We ran PET-OMat-S+D3(BJ) (machine-learned potential) on ScInN2 (space group P-4m2) and found that its average volume per atom is 15.0 A^3/atom. When CsAlH4 (space group I-4m2) is calculated with HSE06, the theoretical lowest direct bandgap is 5.632 eV. We ran r2SCAN on AuAgTe4 (space group P2/c) (under uniaxial strain of +1.5% in the [010] direction) and found that its average volume per atom is 29.7 A^3/atom. Experiment gives unstrained AuAgTe4 (P2/c) a volume of 27.81 Å³/atom (diffraction). We ran TPSS on a nanosheet of ZrNBr and found that its CBM depth below vacuum is 4.58 eV. We ran MACE-MPA-0 (machine-learned potential) on PbSrTi2O6 (space group P4/mmm) (under 20 GPa) and found that its average volume per atom is 11.3 A^3/atom. We ran PBE on gamma-PtBi2 and found that its near-Fermi-level density of states (DOS, window half-width ≈ 0.2 eV) is 0.405 states/eV per atom. When Rb2K3Cl5 (space group C2/m) (+2.4% (010) biaxial strain, out-of-plane dimension fixed) is calculated with PBEsol, the harmonic average of the effective mass of holes over crystal directions is 1.433 m_e, the strain energy Es is 2.725 meV/atom and the direction-averaged in-plane stress σip (positive for tension) is 1.026 GPa. When PtPd3Ni2Si3 (space group Amm2) (under uniaxial strain of +1% in the [001] direction) is calculated with PBEsol, the distance from platinum to the furthest atom in its first coordination sphere is 2.437 angstrom and the strain averaged over the two transverse directions is -0.380 %. We ran PBE on MnCd (space group Pm-3m) and found that its magnetization M is 0.00 μB/atom. When LaAlO3 (space group P3m1) is calculated with PBEsol0, the theoretical energy band gap is 4.14 eV. Experiment gives LaAlO3 (R-3c) a band gap of 5.6 eV (single crystal, optical measurement). When Fe6PtAu (space group P4/mmm) (under uniaxial strain of +1.5% in the [110] direction) is calculated with r2SCAN, the magnetization M is 2.20 μB/atom. When V2MnCoSb2 (space group R3m) is calculated with MACE-MPA-0 (machine-learned potential), the bulk modulus B is 150 GPa. When In2BN2As (space group Imm2) is calculated with PET-MAD-S 1.6 (machine-learned potential) (remark: without LO-TO splitting), the ω_max(Γ) is 928 cm^-1. When alpha-cristobalite SiO2 (space group P41212) is calculated with non-SCC DFTB (tight binding), the energy relative to the P43212 phase is 0.00 meV/atom. We ran PBE on PdFePtNi (space group Pmmm) and found that its near-Fermi-level density of states (DOS, window half-width ≈ 0.2 eV) is 0.806 states/eV per atom, its mean Fermi velocity ⟨vF⟩ is 3.064 10⁵ m/s, its spin polarization P close to the Fermi level is -58.19 % and its maximum atom-resolved spin moment is 3.254 μB. We ran PET-OMat-S (machine-learned potential) on InBSb2 (space group P3m1) (remark: without LO-TO splitting) and found that its ω_max(Γ) is 483 cm^-1. When NiPd (space group P-3m1) (-0.5% uniaxial strain along [11-20]) is calculated with EAM (force field), the average volume per atom is 13.1 A^3/atom. When In3GaSe2S2 (space group P3m1) ((0001)-plane biaxial strain: +3%) is calculated with PET-MAD-S 1.6+D3(BJ) (machine-learned potential), the average volume per atom is 27.6 A^3/atom. We ran spline MEAM (force field) on hcp Ti and found that its elastic tensor component C44 is 55.00 GPa, its Hill-averaged Poisson ratio is 0.314, its speed of sound (longitudinal, polycrystalline) is 6.224 km s⁻¹, its vt (polycrystal) is 3.241 km s⁻¹ and its Debye temperature derived from elastic moduli is 416.6 K. As measured, Ti (P63/mmc) has a C44 of 47 GPa (hexagonal, single crystal, 298 K), a Poisson's ratio of 0.32 (α hcp), a longitudinal speed of sound of 6070 m/s, or 6.07 km/s (298 K), a transverse speed of sound of 3182 m/s (293 K) and a Debye temperature of 415 K (α, A3). When YCuOTe (space group Pmm2) is calculated with PBE, the formation energy from the elements is -1.49 eV/atom. We ran PBEsol on Nb (space group Im-3m) and found that its bulk modulus B is 183 GPa. In the lab, it shows a bulk modulus of 170.2 GPa (bcc). We ran PBE on IrCo3 (space group P-6m2) ((0001)-plane biaxial strain: -1%) and found that its magnetization M is 1.25 μB/atom. We ran revPBE on AuInSn3 (space group Cc) ((100)-plane biaxial strain: -0.5%) and found that its average volume per atom is 27.1 A^3/atom. We ran PBEsol on HfTiGe2 (space group Cmmm) ((100)-plane biaxial strain: +0.75%) and found that its near-Fermi-level density of states (DOS, window half-width ≈ 0.2 eV) is 0.480 states/eV per atom, its strain energy Es is 1.046 meV/atom and its direction-averaged in-plane stress σip (positive for tension) is 1.302 GPa.